DFT results

| formula | space group | case | measured | functional | volume [Å³/atom] |
|---|---|---|---|---|---|
| silver (Ag) | - | - | volume = 17.06 Å³/atom (diffraction) | DFT-PBEsol | 16.6 |
| C2TiW | Pmm2 | - | - | DFT-PBEsol | 10.4 |
| hexagonal diamond silicon | P63/mmc | (0001)-plane biaxial strain: +1% | unstrained Si (Fd-3m): volume = 20.02 Å³/atom (298 K, diffraction) | DFT (r2SCAN) | 20.5 |
| CTiV | R3m | - | - | PET-MAD-S 1.6 (machine-learned potential) | 12.0 |
| gallium nitride (GaN) | - | (0001)-plane biaxial strain: -1.5% | unstrained GaN (P63mc): volume = 11.52 Å³/atom (diffraction) | PBEsol+D3 | 11.5 |
| L12 TiPd3 | Pm-3m | -0.8% uniaxial strain along [001] | unstrained TiPd3 (Pm-3m): volume = 13.94 Å³/atom (diffraction) | DFT (r2SCAN) | 14.7 |
| rutile-type ruthenium(IV) oxide | - | - | volume = 10.46 Å³/atom (diffraction) | DFT (LDA) | 10.1 |
| palladium trifluoride (PdF3) | R-3c | - | volume = 12.78 Å³/atom (diffraction) | DFT-PBEsol | 13.3 |
| alpha-alane | - | - | AlH3 (Pnnm): volume = 9.52 Å³/atom (293 K, diffraction) | DFT (LDA) | 7.8 |
| thallium bismuth sulfide (TlBiS2) | R-3m | - | volume = 26.59 Å³/atom (295 K, diffraction) | PET-OMAD-S (machine-learned potential) | 26.1 |
| rutile SnO2 | P42/mnm | -2.4% biaxial strain in the (001) plane | unstrained SnO2 (P42/mnm): volume = 11.91 Å³/atom (diffraction) | DFT-PBEsol | 11.9 |
| antifluorite Na2Se | Fm-3m | -2% biaxial strain in the (110) plane | unstrained Na2Se (Fm-3m): volume = 26.31 Å³/atom (diffraction) | PET-OMat-S (machine-learned potential) | 26.1 |
| L12 In3Y | - | under an applied pressure of 6 GPa | In3Y (Pm-3m) at ambient pressure: volume = 24.33 Å³/atom (diffraction) | DFT (LDA) | 21.4 |
| beta-AlPt | - | - | - | DFT-PBE | 14.7 |
| antifluorite potassium telluride | - | under an applied pressure of 4.5 GPa | K2Te (Fm-3m) at ambient pressure: volume = 45.15 Å³/atom (diffraction) | PBE+D4 | 37.0 |
| GaInN2 | P-4m2 | - | - | LAK | 13.9 |